Task: estimate the r²SCAN result for hexagonal perovskite Ti4La4BaO15.
Answer: volume 12.4 A^3/atom

Task: estimate the r²SCAN+rVV10 result for rhombohedral MoVLiO6 (R3).
Answer: volume 10.8 A^3/atom

Q: What does r²SCAN give for YBiCu2S4 (P3m1)?
A: The volume is 20.9 A^3/atom.

Q: What does r²SCAN give for Nb2CS MAX phase (P63/mmc)?
A: The volume is 13.3 A^3/atom.

Q: What does r²SCAN give for monoclinic ScCuS2 (P2_1/m)?
A: The volume is 18.8 A^3/atom.
When ScCuS2 (P3m1) is measured, the volume is 18.40 Å³/atom (diffraction).

Q: What does r²SCAN give for SrInGaP2 (P63mc)?
A: The volume is 24.4 A^3/atom.

Task: estimate the r²SCAN result for trigonal MgYbS2 (P3m1).
Answer: volume 22.8 A^3/atom

Task: estimate the r²SCAN+D4 result for triclinic NbTaO2Br4 (P1).
Answer: volume 23.2 A^3/atom

Q: What does r²SCAN give for cubic Zr3MgN4 (Pm-3m)?
A: The volume is 11.7 A^3/atom.

Task: estimate the r²SCAN result for Ni2Al (P-3m1).
Answer: volume 11.3 A^3/atom

Q: What does r²SCAN+rVV10 give for monoclinic PbC4O4 (C2/m)?
A: The volume is 13.7 A^3/atom.

Q: What does r²SCAN give for half-Heusler SnInLi?
A: The volume is 25.3 A^3/atom.
In experiments on it, the volume is 24.80 Å³/atom (diffraction).

Q: What does r²SCAN give for orthorhombic Al2Tc3MoB4 (Pmm2)?
A: The volume is 10.9 A^3/atom.

Q: What does r²SCAN give for orthorhombic In2Ca2SrGe (Cmcm)?
A: The volume is 30.4 A^3/atom.

Task: estimate the r²SCAN+rVV10 result for rhombohedral BiTlSe2 (R3m).
Answer: volume 29.7 A^3/atom

Task: estimate the r²SCAN+rVV10 result for Nb3CP2 (P63/mmc).
Answer: volume 14.3 A^3/atom